Calculated properties

r2SCAN+D3(BJ)-ATM+SOC predicts that Y2Ir3Ga [P63/mmc] has a DOS within ~0.4 eV of E$_{F}$ of 0.622 states/eV per atom.
HSE12s gives a neutral Pd vacancy in Ti6IrPd [Pm-3] (32-atom cell) a DOS within ~0.4 eV of E$_{F}$ of 0.998 states/eV per atom.
BEEF-vdW gives an In$_{Bi}$ center in tetragonal YAuBi$_{2}$ [P4/mmm] (site fraction 1/16) a DOS within ~0.4 eV of E$_{F}$ of 0.468 states/eV per atom.
r2SCAN+rVV10 predicts that As substituting for Si in SrCu3Si2 [P63/mmc] (1 in 12) has a DOS within ~0.4 eV of E$_{F}$ of 0.362 states/eV per atom.
HSE predicts that W substituting for Al (site 2 of 2) in D022 VAl3 [I4/mmm] (6.67% W) has a DOS within ~0.4 eV of E$_{F}$ of 0.313 states/eV per atom.
DFT-LDA gives monoclinic Ge$_{4}$Si$_{3}$C [Cm] a DOS within ~0.4 eV of E$_{F}$ of 0.083 states/eV per atom.
GGA-PBEsol predicts that C substituting for Ge in Cu2GeTe3 [Cm] (1 in 5) has a DOS within ~0.4 eV of E$_{F}$ of 0.271 states/eV per atom.
HSE06+D3(BJ) predicts that an As$_{Se}$ center in monoclinic HfSeTe [C2/m] (site fraction 1/12) has a DOS within ~0.4 eV of E$_{F}$ of 0.134 states/eV per atom.
r²SCAN gives a Bi$_{Sn}$ center in cubic Ti$_{3}$Sn [Pm$\bar{3}$m] (site fraction 1/8) a DOS within ~0.4 eV of E$_{F}$ of 1.345 states/eV per atom.
HSE12s predicts that a Sn$_{Mg}$ center in cubic MgScCu$_{2}$ [Fm$\bar{3}$m] (site fraction 1/8) has a DOS within ~0.4 eV of E$_{F}$ of 0.492 states/eV per atom.
r²SCAN predicts that Ga substituting for Co (site 2 of 3) in Co5Ni6Cu [Cmmm] (1 in 15) has a DOS within ~0.4 eV of E$_{F}$ of 0.835 states/eV per atom, a degree of spin polarisation around E$_{F}$ of -65.89 %, a net spin magnetization integrated over the cell of 37.68 μB and a max. atomic spin moment m$_{s}$ of 2.021 μB.
SG4 gives monoclinic Nb$_{5}$GaSb$_{2}$ [C2/c] a DOS within ~0.4 eV of E$_{F}$ of 0.578 states/eV per atom.
DFT-LDA predicts that an In$_{Co}$ center in tetragonal Co$_{2}$ZrSi$_{2}$ [I4/mmm] (site fraction 1/10) has a DOS within ~0.4 eV of E$_{F}$ of 0.634 states/eV per atom.
DFT-LDA gives a Pb$_{Ti}$ center in corundum-type titanium sesquioxide (site fraction 1/16) a DOS within ~0.4 eV of E$_{F}$ of 0.534 states/eV per atom.
HSE predicts that monoclinic PtPd$_{3}$Sb [C2/m] (remark: doubtful: this method may have relaxed the cell to another structure than the given one) has a DOS within ~0.4 eV of E$_{F}$ of 0.351 states/eV per atom.
r2SCAN-L gives Fe3Ge [Pm-3m] a DOS within ~0.4 eV of E$_{F}$ of 0.692 states/eV per atom, a degree of spin polarisation around E$_{F}$ of -23.87 % and a max. atomic spin moment m$_{s}$ of 2.362 μB. Experiment gives it an ordered moment of 2.2 μB (for Fe, by magnetisation measurements).
HSE gives a Ti$_{W}$ center (next to 12 V and 2 W) in orthorhombic V$_{13}$W$_{3}$ [Amm2] (site fraction 1/6) a DOS within ~0.4 eV of E$_{F}$ of 1.139 states/eV per atom.
HSE predicts that cubic ordered In$_{0.875}$Al$_{0.125}$ [Fm$\bar{3}$m] (remark: doubtful) has a DOS within ~0.4 eV of E$_{F}$ of 0.539 states/eV per atom.
DFT-LDA predicts that monoclinic Y$_{2}$Cr$_{2}$CSi$_{2}$ [C2/m] has a DOS within ~0.4 eV of E$_{F}$ of 0.520 states/eV per atom.
r2SCAN+SOC gives hexagonal Zr$_{3}$Ti$_{3}$GaSb$_{2}$ [P$\bar{6}$2m] a DOS within ~0.4 eV of E$_{F}$ of 0.506 states/eV per atom.
r2SCAN+D3(BJ) predicts that monoclinic BaZnSn$_{2}$ [C2/c] (remark: doubtful) has a DOS within ~0.4 eV of E$_{F}$ of 0.261 states/eV per atom.
HSE predicts that a Ge$_{Sb}$ center in cubic AuSnSb [F$\bar{4}$3m] (site fraction 1/8) has a DOS within ~0.4 eV of E$_{F}$ of 0.353 states/eV per atom.
HSE gives In substituting for Mg in CaMgLaAg [P4mm] (1 in 8) a DOS within ~0.4 eV of E$_{F}$ of 0.688 states/eV per atom.
r2SCAN-L gives Mo substituting for Ta in a sheet of PtTa2Se6 (1 in 6) a DOS within ~0.4 eV of E$_{F}$ of 0.215 states/eV per atom.
BEEF-vdW gives Co3Ga2Al [P4/mmm] a DOS within ~0.4 eV of E$_{F}$ of 0.580 states/eV per atom.
HSE gives monoclinic Hf$_{2}$ZrTiO$_{2}$ [C2/m] a DOS within ~0.4 eV of E$_{F}$ of 0.219 states/eV per atom.
HISS predicts that HfCo2B2 [I4/mmm] has a DOS within ~0.4 eV of E$_{F}$ of 0.216 states/eV per atom.
BEEF-vdW predicts that triclinic Sc$_{10}$FeRu [P$\bar{1}$] has a DOS within ~0.4 eV of E$_{F}$ of 1.229 states/eV per atom and an energy of mixing ΔE$_{mix}$ (reference states: Sc$_{5}$Fe and Sc$_{5}$Ru, both in space group C2/m) of 2.293 meV atom⁻¹.
GGA-PBEsol gives a neutral Rh vacancy in LaMnRhGe2 [I-4m2] (30-atom cell) a DOS within ~0.4 eV of E$_{F}$ of 0.646 states/eV per atom, a degree of spin polarisation around E$_{F}$ of 3.61 %, a net spin magnetization integrated over the cell of 0.472 μB and a max. atomic spin moment m$_{s}$ of 2.776 μB.
HSE gives B2 TiRu [Pm-3m] a DOS within ~0.4 eV of E$_{F}$ of 0.160 states/eV per atom.
DFT-LDA gives a Pd$_{Al}$ center in cubic manganese aluminum (MnAl) [Pm$\bar{3}$m] (site fraction 1/16) a DOS within ~0.4 eV of E$_{F}$ of 1.206 states/eV per atom, a degree of spin polarisation around E$_{F}$ of -56.01 %, a net spin magnetization integrated over the cell of 33.11 μB and a max. atomic spin moment m$_{s}$ of 2.108 μB.
MS-B86bl predicts that a neutral S$_{Se}$ center in rhombohedral Y$_{8}$CSe$_{3}$S$_{4}$ [R$\bar{3}$m] (supercell size: 32 atoms) has a DOS within ~0.4 eV of E$_{F}$ of 0.339 states/eV per atom.